DFT results

- Ir4Cd in R-3m, +0.75% biaxial strain in the (0001) plane: DFT-r2SCAN volume per atom 15 Å³/atom
- fcc ruthenium: GFN1-xTB (tight binding) volume per atom 14 Å³/atom; vs experimental value: Ru (P63/mmc): volume = 13.57 Å³/atom (diffraction)